Simulation summary

1. La2ZrScGe2 [Immm, #71]: DFT-PBEsol volume 24.6 Å^3/atom
2. Pt3Se4S4 [R3, #146]: DFT-PBEsol volume 19.0 Å^3/atom
3. Cu2SiSe3 [Imm2, #44], P = 2 GPa: optB86b-vdW volume 20.4 Å^3/atom
4. CaScCu2Ga2 [P-3m1]: DFT-r2SCAN volume 18.5 Å^3/atom
5. Mg5ZnO6 [P-6m2, #187], P = 8 GPa: DFT-r2SCAN volume 10.5 Å^3/atom
6. AgPbTeF [P4/nmm], at 6 GPa: SevenNet-l3i5 (machine-learned potential) volume 21.0 Å^3/atom
7. LaPrPt10 [Immm, #71]: DFT-PBEsol volume 18.1 Å^3/atom
8. LaCuSi [P-6m2]: DFT-PBEsol volume 20.6 Å^3/atom; vs measured: LaCuSi (P63/mmc): volume = 21.41 Å³/atom (diffraction)
9. CaZn3SeTe3 [R3m, #160], under biaxial strain of -1.6% in the (0001) plane: MACE-MPA-0 (machine-learned potential) volume 30.8 Å^3/atom
10. Nb7Au [P4/mmm]: MACE-MPA-0 (machine-learned potential) volume 18.1 Å^3/atom
11. Lu3ScS3O4 [Amm2, #38]: MACE-MPA-0+D3(BJ) (machine-learned potential) volume 15.2 Å^3/atom
12. MgYAu2Cd2 [P-3m1]: mBEEF volume 21.0 Å^3/atom
13. TiIrPtAu [Pmmm]: optB88-vdW volume 15.7 Å^3/atom
14. CSe2 [Cmce, #64]: HSE06+D3 (remark: doubtful: two programs disagree under rVV10) volume 33.1 Å^3/atom
15. LuCuSi [P63/mmc]: HSE12s+SOC volume 17.8 Å^3/atom; vs measured: volume = 17.33 Å³/atom (diffraction)
16. WIr2 [Cmcm]: DFT (LDA) volume 14.3 Å^3/atom